Calculations on NaSb2NbO6 [P4mm] with GW (G₀W₀@PBE) yield a calculated smallest direct gap of 1.922 eV.
Experimentally, Ta2O5 (Amm2) has a band gap of 4.0 eV (powder, diffuse reflectance). With BLYP, we obtain for tetragonal Ta2O5 [I4/mmm, tetragonal] a calculated smallest direct gap of 1.557 eV.
Calculations on trigonal GaIn2BN4 [P3m1, trigonal] with SCAN yield a calculated smallest direct gap of 0.688 eV.
In the lab, Cd0.5Zn0.5S0.5Se0.5 (wurtzite, P63mc) shows a band gap of 2.45 eV (film, 300 K, optical transmission). Calculations on orthorhombic ordered Cd0.5Zn0.5S0.5Se0.5 [Pmm2, orthorhombic] (+3.6% strain applied along the [010] axis) with PBEsol yield a calculated smallest direct gap of 0.818 eV.
With HSE06@PBE, we obtain for a nanosheet of GeBi2Se2Te2 a calculated smallest direct gap of 1.414 eV.
In experiments on GaP0.25As0.75 (alloy, F-43m), the band gap is 1.72 eV (film, photoluminescence). With HSE06@PBE, we obtain for orthorhombic ordered GaP0.25As0.75 [Amm2, orthorhombic] (+3.6% strain applied along the [100] axis) a calculated smallest direct gap of 0.827 eV.
Calculations on monoclinic SnSi2C3 [Cm, monoclinic] with HSE06@PBE yield a calculated smallest direct gap of 2.146 eV.
Measurements on LiGaO2 (Pna21) find a band gap of 5.2 eV. With PBEsol, we obtain for alpha-LiGaO2 [R-3m] a calculated smallest direct gap of 4.178 eV.
Calculations on a nanosheet of SnS with HSE03 yield a calculated smallest direct gap of 1.787 eV.
Experimentally, unstrained Ge2Sb2Te5 (hexagonal, P-3m1) has an optical gap of 0.5 eV. With HSE06@PBE, we obtain for trigonal Ge2Sb2Te5 ((0001)-plane biaxial strain: -1.6%) a calculated smallest direct gap of 0.652 eV.
Calculations on Na2InScO4 [P-3m1] with SCAN yield a calculated smallest direct gap of 1.681 eV.
Calculations on RbPbBr2I [P4/mmm] with PBEsol yield a calculated smallest direct gap of 1.405 eV.
With HSE06@PBE, we obtain for cotunnite-type BaCl2 a calculated smallest direct gap of 6.361 eV.
Calculations on cubic Cs2NaYCl6 [Fm-3m, cubic] (pressure: 1 GPa) with r2SCAN yield a calculated smallest direct gap of 5.644 eV.
Calculations on double perovskite Sr2AlSbO6 (pressure: 5 GPa) with HSE06@PBE yield a calculated smallest direct gap of 3.958 eV.
Calculations on BaCaSn2O6 [P4/mmm] (-2.4% biaxial strain in the (001) plane) with PBE0@PBE yield a calculated smallest direct gap of 5.392 eV.